DFT results

formula & symmetry & system & functional & result & expt. \\
\hline
KSi & I-43m & - & r²SCAN & formation energy 0.03 eV per atom & - \\
MnRb2S4 & I41/amd & - & r²SCAN & cell volume per atom 31.3 Å³/atom & - \\
Cl3CsTi & Cmcm & - & r2SCAN+rVV10 & calculated band gap Eg 0.79 eV & - \\
PaRh3B & Pm-3m & - & r²SCAN & density 12.23 g/cc; cohesive energy per atom 6.51 eV per atom; DOS at the Fermi level 1.168 per eV per atom & - \\
FNa & R3m & - & HSE06 & cell volume per atom 12.5 Å³/atom & FNa (Fm-3m): volume = 12.44 Å³/atom (303 K, diffraction) \\
MgO2Tl2 & P-3m1 & - & r2SCAN+rVV10 & net spin moment 0.00 μB/atom & - \\
AgTe2Y & R-3m & - & HSEsol & calculated minimum vertical gap between the valence and conduction bands 2.37 eV; density 6.67 g/cc; E_hull (compound itself excluded from the hull) 72 meV atom⁻¹ & AgTe2Y (trigonal, CuScS2 type, P3m1): density = 6.6 g/cm³ (X-ray) \\
LiO4RhTi & Pmn21 & without spin polarization & r²SCAN & cell volume per atom 10.3 Å³/atom & - \\